LaPtGaN (space group P4/nmm), +2.4% uniaxial strain along [100] by DFT-r2SCAN -> calculated VBM–CBM gap 0.0 eV
Rh₃Ni₄ (space group No. 12) by DFT-r2SCAN -> a-axis length 7.966 Å, unit cell dimension b 3.657 Å, unit-cell edge length c 5.830 Å, theoretical density 10.78 g/cc, avg. NN distance rNN 2.523 Å, interaxial angle β in the conventional cell 99.74 degrees
Cd5ZnS3Se3 (space group P3m1) by DFT-r2SCAN -> a-axis length 4.183 Å, unit-cell edge length c 20.70 Å, theoretical density 5.085 g/cc, avg. NN distance rNN 2.537 Å, minimum first-shell distance around Zn 2.452 Å, longest Zn bond length in the first coordination shell 2.490 Å
NiAu₂InBi (space group No. 156) by DFT-r2SCAN -> formation energy from the elements 0.1 eV/atom
Pt₂GaSn (space group No. 43) by DFT-HSE06 -> calculated VBM–CBM gap 0.0 eV
ZnBe₂S₃ (space group No. 9) by MS-PBEl -> formation energy from the elements -1.0 eV/atom
Ba₂Fe₂OSe₂F₂ (space group No. 139) by DFT-HSE06 -> formation energy from the elements -2.4 eV/atom
Ni₅Co₂Sn (space group No. 139) by DFT-PBEsol -> elastic stiffness c13 169.2 GPa, elastic stiffness c33 272.1 GPa, elastic stiffness c44 113.3 GPa, maximum atom-resolved spin moment 1.717 μB, Voigt-Reuss-Hill Poisson ratio ν_VRH 0.313
Sn (space group R-3m) by DFT-r2SCAN -> V/N 27 A^3/atom; vs experiment: Sn (I41/amd): volume 27.06 Å³/atom (298 K, diffraction)
Pt₃Ag₇ (space group No. 12) by r²SCAN+SOC -> DOS near EF (about ±0.2 eV) 0.357 states/eV per atom
Ni2PtSi (space group Pmma) by DFT-r2SCAN (remark: doubtful: the cell's symmetry or starting geometry may have kept it from a lower structure) -> DOS near EF (about ±0.2 eV) 0.609 states/eV per atom
Pb₃Sn₂BeTe₆ (space group No. 12) by MACE-MPA-0 (machine-learned potential) -> modulus of rigidity (Hill average) 14.26 GPa, Young's modulus (Voigt–Reuss–Hill average) 35.79 GPa, Voigt-Reuss-Hill Poisson ratio ν_VRH 0.255, vL (polycrystal) 2.488 km/s, speed of sound (shear waves, polycrystal) 1.427 km/s, Debye characteristic temperature from elastic data 148.2 K